Calculated properties

DFT-r2SCAN run on NiFe [C2], (100) surface, 4.0 Å film finished: magnetization M = 1.87 μB/atom
DFT (LDA) run on cobalt [Fm-3m, no. 225], (111) surface plane, 18.0 Å slab finished: magnetization M = 1.62 μB/atom
DFT-PBEsol run on RuCoCu2 [P3m1, no. 156], (11-20) surface plane, 6.4 Å slab finished: magnetization M = 0.48 μB/atom
DFT-PBE run on CoAg [R-3m, no. 166] finished: magnetization M = 0.88 μB/atom
DFT-r2SCAN run on chromium, thin film exposing the (001) face, t ≈ 10 Å, outermost Cr atoms replaced with Ni (remark: doubtful) finished: magnetization M = 0.69 μB/atom
LDA+U run on poitevinite (H2CuSO5), 2D sheet, layer count 2 finished: magnetization M = 0.06 μB/atom
DFT-PBEsol run on MnZn [Pm-3m, no. 221], (110) surface plane, 4.2 Å slab finished: magnetization M = 1.56 μB/atom
PW91 run on BaCo2As2 [I4/mmm, no. 139] finished: magnetization M = 0.10 μB/atom
DFT-PBEsol run on iron monoboride [Cmcm, no. 63] finished: magnetization M = 0.70 μB/atom; vs lab value: FeB (FeB type, Pnma): saturation moment per atom 0.56 μB (bulk magnetic measurements)
DFT-r2SCAN run on IrPtAg2 [Pmm2] finished: magnetization M = 0.09 μB/atom
DFT (LDA) run on HfVS4 [P2/m, no. 10], 2D sheet, 1 ML finished: magnetization M = 0.14 μB/atom
DFT-PBEsol run on ordered MnSb0.25As0.75 [P-6m2, no. 187] finished: magnetization M = 1.47 μB/atom
DFT (LDA) run on FeCoO4 [P2/m, no. 10], 2D sheet, 1 ML finished: magnetization M = 0.50 μB/atom
DFT-PBEsol run on Co2Cu [P-3m1, no. 164], (10-10) surface plane, 8.5 Å slab finished: magnetization M = 1.12 μB/atom
DFT-r2SCAN run on Mn2NiPd3Ge3 [Amm2, no. 38] finished: magnetization M = 0.81 μB/atom
DFT-PBEsol run on LiFe6Ge4 [R-3m] (remark: not the ground state) finished: magnetization M = 0.84 μB/atom
DFT-PBEsol run on Mn2As, (100) film, about 7 Å thick, with Fe for the outermost Mn finished: magnetization M = 1.68 μB/atom
DFT-r2SCAN run on Fe2Ni [Immm, no. 71], (010) surface plane, 5.1 Å slab finished: magnetization M = 2.26 μB/atom
WC run on chromium tantalate [Pmn2_1, no. 31], (100) surface plane, 4.5 Å slab finished: magnetization M = 0.50 μB/atom
DFT-r2SCAN run on YMnAl [P4/nmm, no. 129], (100) surface plane, 10.5 Å slab finished: magnetization M = 1.04 μB/atom
DFT-PBEsol run on chromium(II) fluoride [P2_1/c, no. 14], (001) surface plane, 7.1 Å slab finished: magnetization M = 1.33 μB/atom
DFT-PBE run on manganese tungstate [P2/c, no. 13], (001) surface plane, 7.5 Å slab finished: magnetization M = 0.83 μB/atom
PBE+D3(BJ) run on CoNiO4 [P2/m], sheet, 3 layers finished: magnetization M = 0.17 μB/atom
r2SCAN+rVV10 run on CoPd3 [Pm-3m] finished: magnetization M = 0.83 μB/atom; vs lab value: CoPd3 (alloy, Fm-3m): saturation moment per atom 0.85 μB (magnetic induction)
DFT-PBEsol run on Al2MnCu [P4/mmm, no. 123] finished: magnetization M = 0.55 μB/atom
rVV10 run on MnFeSSe [Pmm2], sheet, 2 layers (remark: doubtful: the run may have ended in a false, metastable or unconverged electronic or spin state) finished: magnetization M = 0.44 μB/atom
DFT-PBEsol run on Cu2MnPtS4 [Fmm2, no. 42] finished: magnetization M = 0.20 μB/atom
BLYP run on TiVO4 [Cmmm, no. 65], (010) surface plane, 6.5 Å slab finished: magnetization M = 0.17 μB/atom
DFT-PBEsol run on L11 NiCu [R-3m, no. 166], (11-20) surface plane, 3.7 Å slab (remark: doubtful) finished: magnetization M = 0.24 μB/atom
DFT-PBE run on bcc Fe [Im-3m], (111) surface, 11.3 Å film finished: magnetization M = 2.23 μB/atom
DFT-PBEsol run on titanium monoselenide, thin film exposing the (100) face, t ≈ 10 Å, outermost Se atoms replaced with B finished: magnetization M = 0.08 μB/atom
DFT-PBE run on AgCo3 [Pm-3m, no. 221], (111) surface plane, 8.5 Å slab finished: magnetization M = 1.34 μB/atom